According to PBE+D3, indium nitride (+1% equibiaxial strain in (10-10)) has an atomic volume of 16 Å^3/atom. In the lab, unstrained InN (P63mc) shows a volume of 15.39 Å³/atom (diffraction). According to PBE+U, CaPrCrO₄ (calcium praseodymium chromium oxide) (space group Cmc2₁) has an atomic volume of 13 Å^3/atom.